PBE run on LaHg2 (space group P6/mmm, No. 191), substitutional calcium on the lanthanum site, (0001)-oriented, in-plane biaxial strain of -3%, 1 of 12 sites doped finished: density of states within about 0.4 eV of the Fermi level = 0.792 states/eV per atom
PBE run on IrMoO5 (space group Amm2, No. 38) finished: volume = 13 Å³/atom
PET-OMAD-S (machine-learned potential) run on Sc6InAlC2 (space group P4/mmm, No. 123), substitutional tungsten on the scandium site (site 3 of 3), 1 of 18 replaced finished: substitution energy = 1.6 eV
PBE run on Cu2Bi2Al2S3Cl8 (space group P63/m), sheet, 2 layers finished: ionization energy = 6.2 eV
GFN1-xTB (tight binding) run on Si5C3Ge2 (space group R3m, No. 160) (remark: doubtful: it relaxed to a cell whose proportions differ from the given one's by over 8%) finished: elastic constant C33 = 295.6 GPa, elastic constant C44 = 58.39 GPa, Poisson's ratio (Hill average) = 0.267, Vickers hardness (empirical estimate) = 10.36 GPa
PBEsol run on ZrCr2N3 (space group Fmmm), neutral Zr vacancy, 24-atom cell finished: density of states within about 0.4 eV of the Fermi level = 0.331 states/eV per atom, net spin moment of the cell = 0.010 μB, largest spin moment on one atom = 2.028 μB
PBEsol run on diamond-cubic germanium(111) surface, 13.1 Å slab, dangling bonds saturated with H finished: surface energy relative to the bulk and H2 molecules = 0.290 J/m²
PBEsol run on K2NiF4 (potassium tetrafluoronickelate(II)) (space group Fmmm, No. 69), neutral fluorine vacancy (next to 1 Ni), calculated in a cell of 28 atoms finished: net spin moment of the cell = 0.999 μB, largest spin moment on one atom = 1.575 μB
HSE06+D3(BJ) run on CaMgH4 (space group P21/m), (100) surface, 11.5 Å film finished: ionization energy = 6.5 eV
revPBE+D3(BJ) run on wurtzite indium nitride(10-10) surface, 9.3 Å thick layer finished: ionization energy = 4.9 eV
TPSS run on Al3Ga2P3As2 (space group Cm), neutral Al vacancy (next to 4 As), 30-atom cell finished: theoretical gap between filled and empty levels = 0.000 eV
LDA run on orthorhombic tungsten ditelluride, ultrathin sheet, layer number N = 1 (remark: doubtful: it includes the strain energy of another functional's geometry) finished: energy of formation = -0.1 eV/atom
PBE+D3(BJ) run on Bi2Sb2SeTe5 (space group Pm), sheet, 1 layer finished: cleavage energy = 0.4 J/m2
revPBE+D3(BJ) run on Mg2SnBr6 (space group C2/m), sheet, 2 layers finished: electron affinity = 3.4 eV
CHGNet 0.3.0 (machine-learned potential) run on RbLaO2 (space group R-3m) finished: volume = 20 Å³/atom; vs lab value: volume 19.82 Å³/atom (diffraction)
PBEsol run on Ti2Pd3(001) surface (space group Cmcm, No. 63), 6.8 Å thick layer finished: surface energy = 1.8 J/m2
BLYP run on HfZrV2S8, ultrathin sheet (remark: doubtful: it includes the strain energy of another functional's geometry) finished: energy of mixing from HfVS4 and ZrVS4 as such sheets = 0.203 meV/atom
HSE06@PBE run on CdSnO3 (space group C2/m) finished: theoretical widest gap near the Fermi level = 2.240 eV, theoretical gap between filled and empty levels = 2.240 eV; vs lab value: CdSnO3 (Pnma): band gap 3.0 eV (powder)
PBEsol run on Ga3AlN2As2 (space group Cmm2), neutral Ga-on-Al antisite, 32-atom cell finished: mean outward shift of the defect site's first shell of neighbours = 0.041 Å, largest shift of a host atom = 0.051 Å
LDA run on AgGaTe2 (silver gallium telluride) (space group I-42d, No. 122) (remark: doubtful: it includes the strain energy of another functional's geometry) finished: energy of formation = -0.2 eV/atom; vs lab value: formation enthalpy -140.2 kJ/mol
WC run on HfGeZrTiO8 (space group C2), neutral O vacancy (next to 1 Ge), 24-atom cell, from the pure elements (remark: doubtful: it includes the strain energy of another functional's geometry) finished: defect formation energy = 3.8 eV
r2SCAN+D3(BJ) run on Sb2S3 (space group C2/m), As substituting for S (3-fold site), 1 in 18 finished: substitution energy = 1.5 eV
PBEsol run on In2AlSb3 (space group I-4m2), neutral Sb-on-In antisite, 30-atom cell finished: mean outward shift of the defect site's first shell of neighbours = 0.136 Å, largest shift of a host atom = 0.143 Å
vdW-DF2 run on Cu7Zn (space group P2/m, No. 10) finished: density of states within about 0.4 eV of the Fermi level = 0.284 states/eV per atom